tetragonal Fe₅Mn₃ (No. 139) was studied in DFT-r2SCAN, where its D_calc equals 7.829 g cm⁻³, its average nearest-neighbor distance equals 2.461 Å, its a equals 4.014 Å, its c lattice constant equals 11.69 Å and its mean Mn-site bond distance (CN = 8) equals 2.473 Å.
triclinic C₁₆H₁₆N₂Te₄ (No. 2) was studied in r²SCAN+D3(BJ), where its D_calc equals 2.644 g cm⁻³, its average nearest-neighbor distance equals 1.238 Å, its a equals 7.166 Å, its unit-cell edge length b equals 7.794 Å, its c lattice constant equals 9.647 Å and its mean first-shell distance ⟨R⟩ for the Te site equals 2.083 Å.
monoclinic HfNbSiGe (No. 11) was studied in DFT-r2SCAN, where its D_calc equals 9.243 g cm⁻³, its average nearest-neighbor distance equals 2.568 Å, its a equals 5.166 Å, its unit-cell edge length b equals 3.732 Å, its c lattice constant equals 7.381 Å and its ∠(a, c) of the conventional cell equals 110.0 deg.
Within r²SCAN+D3(BJ), monoclinic C₁₂H₈AuN₅O₃ (No. 5) is found to have a D_calc of 2.378 g cm⁻³, an average nearest-neighbor distance of 1.188 Å, an a of 26.21 Å, a unit-cell edge length b of 7.001 Å, a c lattice constant of 3.563 Å and a ∠(a, c) of the conventional cell of 93.76 deg.
Within DFT-r2SCAN, PtCd15 (P-6m2) is found to have a D_calc of 9.531 g cm⁻³, an average nearest-neighbor distance of 2.983 Å, an a of 6.179 Å, a c lattice constant of 9.912 Å and a mean Cd-site bond distance (CN = 12) of 3.077 Å.
tetragonal ordered AlAs₀.₇₅Sb₀.₂₅ (No. 115) was studied in DFT-r2SCAN, where its D_calc equals 3.861 g cm⁻³, its average nearest-neighbor distance equals 2.496 Å, its a equals 4.105 Å, its c lattice constant equals 11.60 Å and its mean Al-site bond distance (CN = 4) equals 2.514 Å.
orthorhombic ordered Co₂Sn₀.₅Ge₀.₅ (No. 26) was studied in DFT-PBEsol, where its D_calc equals 9.694 g cm⁻³, its average nearest-neighbor distance equals 2.413 Å, its a equals 3.897 Å, its unit-cell edge length b equals 7.376 Å, its c lattice constant equals 5.090 Å and its mean Sn-site bond distance (CN = 10) equals 2.559 Å.
Within DFT-r2SCAN, trigonal TaMoW₂Co₈ (No. 156) is found to have a D_calc of 13.03 g cm⁻³, an average nearest-neighbor distance of 2.437 Å, an a of 4.648 Å, a c lattice constant of 7.604 Å and a mean Mo-site bond distance (CN = 16) of 2.746 Å.
Within DFT-PBEsol, hexagonal MoPd₃ (No. 194) is found to have a D_calc of 11.82 g cm⁻³, an average nearest-neighbor distance of 2.682 Å, an a of 5.446 Å, a c lattice constant of 4.540 Å and a mean Pd-site bond distance (CN = 12) of 2.745 Å.
rhombohedral SrCrF₆ (No. 166) was studied in DFT-PBEsol, where its D_calc equals 4.251 g cm⁻³, its average nearest-neighbor distance equals 1.926 Å, its a equals 7.100 Å, its c lattice constant equals 6.806 Å and its mean Cr-site bond distance (CN = 6) equals 1.824 Å. Experimentally, it has a = 7.109, c = 6.863 Å.
tetragonal Fe₅In (No. 123) was studied in DFT-PBEsol (remark: doubtful), where its D_calc equals 8.822 g cm⁻³, its average nearest-neighbor distance equals 2.466 Å and its a equals 2.893 Å.
Within DFT-r2SCAN, Cu7In (Fm-3m) is found to have a D_calc of 9.154 g cm⁻³, an average nearest-neighbor distance of 2.618 Å, an a of 7.405 Å and a mean Cu-site bond distance (CN = 12) of 2.618 Å.
Within DFT-PBEsol, tetragonal Pt₄Co₄Ge (No. 139) is found to have a D_calc of 15.50 g cm⁻³, an average nearest-neighbor distance of 2.547 Å, an a of 7.877 Å, a c lattice constant of 3.760 Å and a mean Ge-site bond distance (CN = 12) of 2.616 Å.
Within DFT-PBEsol, trigonal Nb₃CrC₂N₂ (No. 156) (spins antiparallel between neighbouring (10-10) planes) is found to have a D_calc of 7.886 g cm⁻³ and an average nearest-neighbor distance of 2.129 Å.
Ni7Ga3 (C2/m) was studied in DFT-PBEsol, where its D_calc equals 9.226 g cm⁻³, its average nearest-neighbor distance equals 2.435 Å, its a equals 12.79 Å, its unit-cell edge length b equals 3.627 Å, its c lattice constant equals 4.992 Å and its ∠(a, c) of the conventional cell equals 105.5 deg.
Within HSE06+D3, tetragonal tetrachloromethane (No. 121) is found to have a D_calc of 1.809 g cm⁻³, an average nearest-neighbor distance of 1.757 Å, an a of 5.589 Å, a c lattice constant of 9.040 Å and a mean first-shell distance ⟨R⟩ for the Cl site of 1.757 Å.